MgZn in P63/mmc, +1.2% uniaxial strain along [0001] / PBE (remark: doubtful) / elastic strain energy 0.155 meV/atom
Fe3Co3Pt2 in Pmmm, No. 47, ε_[100] = +0.75%, uniaxial / PBEsol (remark: doubtful) / ⟨ε⊥⟩ -0.311 %
Ga6N5P in P3m1, No. 156 / GFN1-xTB (tight binding) / lowest zone-centre optic mode frequency (negative when imaginary) 43.60 cm⁻¹
rutile magnesium difluoride in P4_2/mnm, No. 136, ε_[110] = +0.8%, uniaxial / PET-OMAD-S (machine-learned potential) / volume 11 Å3/atom; vs lab value: unstrained MgF2 (P42/mnm): volume = 10.87 Å³/atom (diffraction)
tantalum dioxide fluoride in P4_2/mmc, No. 131, at a pressure of 6 GPa / mBJ / electron effective mass m* 0.74 m_0
Cd3ZnSe3Te in P3m1, No. 156 / PET-OMAD-S (machine-learned potential) / lowest zone-centre optic mode frequency (negative when imaginary) 26.44 cm⁻¹
O3Br, sheet / PBEsol / CBM depth below vacuum 7.2 eV
PdCoSi4 in R-3m / PBE / volume 14 Å3/atom
La3TaO7 in Cmmm, No. 65, (001) in-plane biaxial strain of -0.5% / PBE (remark: doubtful) / electron effective mass m* 0.90 m_0
HfTaC2 in Pm, No. 6 / rev-vdW-DF2 (remark: doubtful: it includes the strain energy of another functional's geometry) / formation energy -0.9 eV per atom
ErCuAs2 in P4/nmm, No. 129 / PBE (remark: not the ground state) / total magnetic moment per atom 0.7 μ_B/atom
TlAg2PS4 in I-42m, No. 121 / PET-OMat-S (machine-learned potential) / isotropic shear modulus μ (Hill approximation) 9.06 GPa / E_VRH 25.12 GPa / C11 63.06 GPa / C12 45.38 GPa / C13 32.13 GPa / C33 31.85 GPa
Ta2SiGe in Pmm2, +1.5% uniaxial strain along [010] / PBEsol / D(E) averaged from about 0.2 eV below to about 0.2 eV above EF 0.352 states/eV per atom / mean carrier speed at the Fermi energy 7.167 10⁵ m/s / elastic strain energy 2.203 meV/atom / uniaxial tensile stress (negative in compression) 3.066 GPa
B1 lanthanum mononitride, [110]–[001] shear strain: +3% / PBEsol / elastic strain energy 3.557 meV/atom / τ 2.105 GPa
ScGa3O6 in Cm, No. 8 / PW91 / electron effective mass m* 0.29 m_0
WGeO4 in P2/c, No. 13 / PET-OMat-S (machine-learned potential) / volume 14 Å3/atom
magnesium telluride in P6_3mc, No. 186, ε_[11-20] = +1%, uniaxial / PBEsol / lattice parameter a 4.554 Å / c-axis lattice parameter 14.81 Å / density 3.766 g/cm^3 / nearest-neighbor distance averaged over all atoms 2.789 Å / shortest Mg–X distance (X in the first shell) 2.787 Å / maximum first-shell bond length around magnesium 2.796 Å; vs lab value: unstrained MgTe (phase not stated): density = 3.86 g/cm³ (hexagonal)
YAlBN3 in P3m1, No. 156 / r2SCAN / calculated band gap 1.9 eV
titanium disulphide in P-3m1, No. 164, ε_[1-100] = +1.2%, uniaxial / AM05 / calculated band gap 0.0 eV; vs lab value: TiS2 (P-3m1): band gap = 0.3 eV (give or take 0.1, an indirect gap, at an unstated temperature, by angle-resolved photoemission, on a nearly stoichiometric sample)
chalcopyrite cadmium silicon diarsenide in I-42d, No. 122 / r2SCAN / calculated smallest direct gap 1.068 eV; vs lab value: band gap = 1.55 eV (chalcopyrite)
HfZrN2 in P-6m2, +2.4% uniaxial strain along [0001] / PBE / volume 12 Å3/atom
silicon(IV) oxide in C2, No. 5, (001) in-plane biaxial strain of +1.5% / GLLB-SC (remark: doubtful) / hole conductivity effective mass (directional harmonic mean) 5.675 m_0
SnOS in P3m1, No. 156, lattice fixed to that of PtOS / vdW-DF (remark: without LO-TO splitting) / highest-frequency Γ mode without LO–TO splitting 412 cm⁻¹
BiSb5Te9, ultrathin sheet, uniaxially strained in-plane by -2%, normal to a shortest lattice vector / PBE / electron effective mass m* 0.10 m_0